| crystal | symmetry | case | theory | remark | calculated band gap [eV] | experiment |
|---|---|---|---|---|---|---|
| SrCu4P2 | R-3m | - | r2SCAN+D3(BJ) | - | 0.00 | - |
| CaLaPdCu | F-43m | - | LDA | - | 0.00 | - |
| orthorhombic AlAs3Ga2InSb | Amm2, orthorhombic | - | r2SCAN+SOC | - | 0.00 | - |
| orthorhombic CN4Sn2 | Aea2, orthorhombic | +1.2% [001] uniaxial strain | HSE06 | - | 2.89 | - |
| zinc-blende BeSe | F-43m | - | DD-r2SCANH | - | 4.08 | band gap 4.0 eV |
| trigonal Cd5HgS6 | P3m1, trigonal | - | SOGGA11-X | - | 3.42 | - |
| monoclinic As2BRb3 | C2/c, monoclinic | at 3 GPa | r2SCAN | - | 1.99 | - |
| rhombohedral BiLi2O6Ta | R3, rhombohedral | - | M06-HF | - | 9.30 | - |
| cubic Cr7Ge | Pm-3, cubic | +0.5% (001) biaxial strain | r2SCAN | - | 0.00 | - |
| Sr4PBiO | I4mm | - | HISS | - | 1.94 | - |
| tetragonal CdHfN2 | I-42d, tetragonal | with the lattice vectors of ZnHfN2 | PBEsol | - | 1.70 | - |
| chalcopyrite As2SiZn | - | - | DD-RSH-CAM | - | 1.70 | band gap 1.7 eV (chalcopyrite, 298 K) |
| Y2LiSi2 | P4/mbm | on the lattice of Y2IrSi2 | r2SCAN | - | 0.00 | - |
| LiYSe2 | P4/mmm | - | WC | doubtful: the gap is so narrow that the bands may be crossed or inverted | 0.14 | - |
| orthorhombic N2TaV | Pmm2, orthorhombic | - | HISS+SOC | - | 0.00 | - |
| monoclinic As2O6Sr | C2/m, monoclinic | - | r2SCAN | - | 2.89 | - |
| In4As2NP | Cm | at 1 GPa | r2SCANh | - | 0.20 | - |
| monoclinic N2O3Sc4 | C2/m, monoclinic | - | PBE0 | - | 3.88 | - |
| rhombohedral Al3As4In4Sb3 | R3m, rhombohedral | with the lattice vectors of In4Ga3Sb3As4 | PBEsol | - | 0.00 | - |
| orthorhombic Be4O3S | Amm2, orthorhombic | - | r2SCAN | - | 3.52 | - |
| hexagonal CHfMoN | P-6, hexagonal | - | BEEF-vdW | - | 0.00 | - |
| Sr2CrNbO6 | C2/m | - | HSE06 | not the ground state | 3.30 | Sr2CrNbO6 (Fm-3m): band gap 2.36 eV (diffuse reflectance) |
| 2H-NbS2 | - | +3% [11-20] uniaxial strain | HSE06+D3(BJ) | - | 0.00 | unstrained NbS2 (P63/mmc): band gap 0 eV (a metal, no gap) |
| monoclinic N2Nb2TiZr | Pm, monoclinic | with the lattice vectors of ZrTiMo2N2 | HSE06 | - | 0.00 | - |
| orthorhombic Mo2PdSi3 | Amm2, orthorhombic | with the lattice vectors of Mo2GeSi3 | HSE06 | - | 0.00 | - |
| hexagonal HfZr2 | P6/mmm, hexagonal | -1% (0001) biaxial strain | HSE03 | - | 0.00 | unstrained HfZr2 (phase not stated): band gap 0 eV (a metal, no gap) |
| trigonal In5N6Sc | P31m, trigonal | - | HSE12+SOC | - | 2.00 | - |
| rhombohedral Cd3Mg2Se5 | R-3m, rhombohedral | - | HSE06 | - | 1.15 | - |
| cubic BiIn4P3 | P-43m, cubic | with the lattice vectors of In4As3Bi | revTPSS | - | 0.00 | - |
| rhombohedral AlO6Pb2Ta | R-3, rhombohedral | - | r2SCAN | - | 3.22 | - |
| monoclinic As4Se5 | P21/m, monoclinic | - | HSE06+D3(BJ) | - | 1.68 | - |
| L12 Fe3Ge | - | - | LDA+SOC | - | 0.00 | - |